Simulation summary

| compound | symmetry | observed | method | remark | volume [Å³ per atom] |
|---|---|---|---|---|---|
| SnRuBa2O6 | Fm-3m | - | PBE | - | 14.1 |
| ReMoW2S8 | Pmm2 | - | PBE+D3(BJ) | - | 17.2 |
| AlB2-type TaB2 | P6/mmm | volume = 8.93 Å³/atom (diffraction) | PET-OMat-S (machine-learned potential) | - | 9.2 |
| AlGaIn2As4 | Pmm2 | - | PBE+D3(BJ) | - | 26.0 |
| Ga2CO | P3m1 | - | MACE-MPA-0 (machine-learned potential) | - | 12.7 |
| alpha-Ti2O3 | - | volume = 10.44 Å³/atom (diffraction) | PBEsol | - | 10.2 |
| ReMoS3Se | Pm | - | PBE+D3(BJ) | - | 17.6 |
| ZnMg3Si4N8 | P1 | - | PBEsol | - | 10.6 |
| Fe2P-type Pt2Ge | P-62m | - | MACE-MPA-0 (machine-learned potential) | - | 15.7 |
| NiBr2 | R-3m | volume = 24.21 Å³/atom (diffraction) | rVV10 | - | 23.9 |
| IrTe2 | C2/m | IrTe2 (C2): volume = 23.77 Å³/atom (100 K, diffraction) | PBEsol | - | 23.8 |
| Zn2CdMgSe4 | Pm | - | PET-MAD-S 1.6 (machine-learned potential) | - | 25.1 |
| beta-GaCo | - | volume = 11.98 Å³/atom (diffraction) | r2SCAN | - | 11.5 |
| Pb2SSe | P4/mmm | - | MACE-MPA-0 (machine-learned potential) | - | 28.8 |
| ReBaH9 | P63/mmc | - | PET-OMAD-S (machine-learned potential) | - | 9.9 |
| SnSiO4 | I41/amd | - | PBE | - | 11.0 |
| RuWO4 | Cmmm | - | PW91 | - | 11.1 |
| Ga2Al2Bi3As | Fmm2 | - | PBEsol | - | 29.3 |
| VTaC2 | Pmm2 | - | r2SCAN | doubtful | 10.5 |
| Cd3Se2Te | P3m1 | - | PET-OMat-S (machine-learned potential) | - | 32.0 |
| ZrHfSrBaO6 | P4/nmm | - | MACE-MPA-0+D3(BJ) (machine-learned potential) | - | 14.6 |
| antiperovskite PbSr3O | Pm-3m | volume = 27.32 Å³/atom (diffraction) | r2SCAN | - | 27.8 |
| TiZrSrBaO6 | Pmmm | - | SevenNet-0 (machine-learned potential) | - | 13.9 |
| Sn2Ge2CSi7 | Cm | - | PBE | - | 21.2 |